Computed values

Formula & Space group & System & Method & Remark & Result & lab value \\
\hline
NaBaLaTeO6 & F-43m & - & PBE & - & wavenumber of the lowest-lying optical phonon at the Brillouin zone centre (negative if imaginary) -208.3 cm-1 & - \\
GeBiSbS$_4$ & Cm, #8 & - & PET-OMat-S (machine-learned potential) & doubtful: it includes the strain energy of another functional's geometry & formation energy from the elements -0.22 eV per atom & - \\
ordered Hf$_{0.5}$Ti$_{0.5}$N & P$\bar{6}$m2, #187 & - & r2SCAN+SOC & doubtful & mean Fermi velocity ⟨v$_F$⟩ 4.110 10⁵ m/s & - \\
La2C3 & I-43d & - & PET-MAD-S 1.6 (machine-learned potential) & - & mean atomic volume 17.0 Å³/atom & volume 17.14 Å³/atom (diffraction) \\
PbCdS$_2$ & P3m1, #156 & - & PBEsol & - & mean atomic volume 29.1 Å³/atom & - \\
Sr2HfZrO6 & P4/mmm & - & LAK & doubtful & hole effective mass (harmonic mean over directions) 1.272 m₀ & - \\
HfTi3O8 & R-3m & - & r²SCAN & - & calculated E$_g$ (direct) 1.938 eV & - \\
forsterite (Mg$_2$SiO$_4$) & - & +1.5% [100] uniaxial strain & PBE & - & calculated bandgap 4.64 eV & unstrained Mg2SiO4 (forsterite, Pnma): band gap 8.4 eV (single crystal) \\
D022 TiAl$_3$ & - & pressure: 3 GPa & PET-OMAD-S (machine-learned potential) & - & mean atomic volume 15.2 Å³/atom & - \\
Ge$_7$Si$_5$ & Cm, #8 & - & PET-OMat-S (machine-learned potential) & without LO-TO splitting & highest phonon wavenumber at q = 0 (without LO–TO splitting) 460 cm-1 & - \\
LiF & - & pressure: 5 GPa & r²SCAN & - & unit cell dimension a 3.907 Å; ρ$_{calc}$ 2.889 g/cc; mean nearest-neighbor separation 1.953 Å; minimum first-shell coordination distance d$_{min}$ of F 1.953 Å; first-shell F bond distance (max.) 1.953 Å; (V − V$_0$)/V$_0$ -5.324 % & LiF (Fm-3m) at ambient pressure: a = 4.027 Å (single crystal, from 2d spacing of (200) planes), density 2.6 g/cm³ (single crystal, 293 K) \\
TaSbO$_5$ & I4mm, #107 & pressure: 5 GPa & PBEsol & - & unit cell dimension a 5.260 Å; lattice constant c 8.954 Å; ρ$_{calc}$ 5.130 g/cc; mean nearest-neighbor separation 1.872 Å; minimum first-shell coordination distance d$_{min}$ of Sb 1.888 Å; first-shell Sb bond distance (max.) 1.890 Å & - \\
CsGeI$_2$Br & Fmmm, #69 & - & PBE & doubtful & CBM effective mass 0.16 m₀ & - \\
Cu & - & - & PBEsol & - & mean atomic volume 11.4 Å³/atom & volume 11.60 Å³/atom (diffraction) \\
rutile GeO2 & P42/mnm & +4.5% shear strain between [100] and [001] & GW (G₀W₀@PBE) & - & calculated bandgap 3.04 eV & unstrained GeO2 (rutile, P42/mnm): band gap 4.68 eV \\
BaHfO$_2$S & P4/mmm, #123 & - & PBEsol & - & calculated bandgap 1.99 eV & - \\
MgZn5S6 & R3 & - & MACE-MPA-0 (machine-learned potential) & - & elastic stiffness constant C$_{44}$ 25.21 GPa & - \\
CuO & P4$_2$/mmc, #131 & - & PBEsol & - & mean atomic volume 10.6 Å³/atom & CuO (C2/c): volume 10.13 Å³/atom (diffraction) \\
wurtzite InSb & P6$_3$mc, #186 & (0001) in-plane biaxial strain of +2% & TPSS & - & ΔE vs. the undeformed cell 6.670 meV per atom; average in-plane stress (tensile positive) 1.516 GPa & - \\
VWCN & Pmm2, #25 & - & SevenNet-l3i5 (machine-learned potential) & - & G$_{Hill}$ 177.0 GPa; VRH-averaged elastic modulus E 457.5 GPa; VRH Poisson's ratio 0.292; longitudinal wave velocity of the polycrystalline aggregate 7.352 km/s; isotropic aggregate V$_S$ 3.983 km/s; elastic Debye temperature θ$_D$ 620.4 K & - \\
YPt$_2$Sn$_2$ & I4/mmm, #139 & - & PBE & - & mean atomic volume 22.9 Å³/atom & - \\
HgMnTe$_2$ & P$\bar{3}$m1, #164 & at the lattice parameters of CdMnTe$_2$ & PBE & - & total magnetic moment per atom 0.88 μB/atom & - \\
HfGeSi$_4$O$_{12}$ & C2, #5 & - & PBEsol & doubtful & hole effective mass (harmonic mean over directions) 2.485 m₀ & - \\
alpha-CuInSe$_2$ & - & pressure: 2 GPa & PBEsol & - & calculated bandgap 0.00 eV & CuInSe2 (chalcopyrite, I-42d) at ambient pressure: band gap 1.04 eV \\